We ran GW (G₀W₀@PBE) on lithium fluoride (at 10 GPa) and found that its calculated energy band gap is 14.88 eV. Measurements on LiF (Fm-3m) at ambient pressure find a band gap of 14.2 eV (bulk).
We ran DFT (r2SCAN) on BAlN2 [P3m1] and found that its calculated energy band gap is 4.32 eV.
We ran HSE06@PBE on CdMg3S2Se2 [Cmm2] (+0.75% (001) biaxial strain) and found that its calculated energy band gap is 3.14 eV.
When In8TeSSe6 [R3m] (-3% (0001) biaxial strain) is calculated with HSE06@PBE, the calculated energy band gap is 1.50 eV.
We ran PBE0@PBE on LuAP [R3m] (-3% (0001) biaxial strain) and found that its calculated energy band gap is 6.48 eV.
We ran HSE06@PBE on WMoS4 [P-6m2] and found that its calculated energy band gap is 1.29 eV. As measured, WMoS4 (alloy, P63/mmc) has a band gap of 1.4 eV (photoluminescence at ambient conditions).
We ran PBE+SOC on a nanosheet of indium monotelluride and found that its calculated energy band gap is 1.27 eV.
When omeiite (OsAs2) [Pnnm] is calculated with B3LYP, the calculated energy band gap is 1.66 eV. Measurements on it find a band gap of 0.9 eV (C18).
We ran GW (G₀W₀@PBE) on 1T-SnSSe and found that its calculated energy band gap is 1.28 eV. In experiments on SnSSe (alloy, P-3m1), the band gap is 1.59 eV (nanostructure, diffuse reflectance).
When a sheet of NdLaBr4 (+3% biaxial strain in its plane) is calculated with DFT (PBEsol), the calculated energy band gap is 0.00 eV.
We ran PBE0@PBE on Na6Cl5Br [Cmmm] (-0.5% (010) biaxial strain) and found that its calculated energy band gap is 6.84 eV.
When TiWTe8 [P422] (-1.2% biaxial strain in the (001) plane) is calculated with r2SCANh, the calculated energy band gap is 0.00 eV.
When Ge2SbScTe5 [P3m1] is calculated with DFT-LDA, the calculated energy band gap is 0.24 eV.
When Li7SbO6 [R3] is calculated with hybrid DFT (HSE06), the calculated energy band gap is 5.51 eV.
When WMoS2Te2 [P3m1] (-0.75% (0001) biaxial strain) is calculated with PBE0@PBE, the calculated energy band gap is 1.16 eV.
When SnSi3CGe3 [Cm] (uniaxial [100] strain of -1%) is calculated with DFT (PBE), the calculated energy band gap is 0.25 eV.